r²SCAN gives SiGe in P-6m2 (at 6 GPa) a volume of 20.0 Å³ per atom. HSE06 gives stannite Cu2HgGeTe4 a volume of 28.8 Å³ per atom. HISS predicts that Ca4Cd in P-1 has a volume of 38.6 Å³ per atom. r²SCAN gives ScGaAlN3 in I4mm (at 8 GPa) a volume of 9.5 Å³ per atom. MEAM (force field) predicts that aluminum nitride in P4_2/mnm (at 6 GPa) (remark: doubtful: it relaxed to a cell whose proportions differ from the given one's by over 8%) has a volume of 10.5 Å³ per atom. In the lab, AlN (P63mc) at ambient pressure shows a volume of 10.43 Å³/atom (diffraction). SevenNet-0 (machine-learned potential) gives MgBe2ZnS4 in P-42m (+1% biaxial strain in the (001) plane) a volume of 18.1 Å³ per atom. B3LYP predicts that AuCdGaTe3 in P1 has a volume of 33.8 Å³ per atom. PET-OMat-S (machine-learned potential) predicts that PdPt2Sb2 in R-3m (+2% uniaxial strain along [1-100]) has a volume of 20.5 Å³ per atom. r2SCAN+rVV10 predicts that Sn2PtSSe5 in P3m1 (at 6 GPa) has a volume of 21.2 Å³ per atom. r2SCAN+SOC gives fluorite-type PtSn2 in Fm-3m (-1% biaxial strain in the (111) plane) a volume of 22.5 Å³ per atom. In the lab, unstrained PtSn2 (Fm-3m) shows a volume of 22.25 Å³/atom (diffraction). r²SCAN predicts that Sr2Ca4TeSe4S in C2 has a volume of 28.2 Å³ per atom. PET-OMat-S (machine-learned potential) gives Ce2Mn2SiGe in P4mm a volume of 19.0 Å³ per atom. HISS gives BaCdIn3 in I-4m2 a volume of 29.2 Å³ per atom. PBEsol predicts that BaZnGe in P-6m2 has a volume of 26.5 Å³ per atom. Experiment gives BaZnGe (P63/mmc) a volume of 27.68 Å³/atom (diffraction). PET-MAD-S 1.6 (machine-learned potential) predicts that ZnHfF6 in Fm-3m has a volume of 16.2 Å³ per atom. r²SCAN gives Cu2InGaTe4 in I-42m a volume of 28.8 Å³ per atom.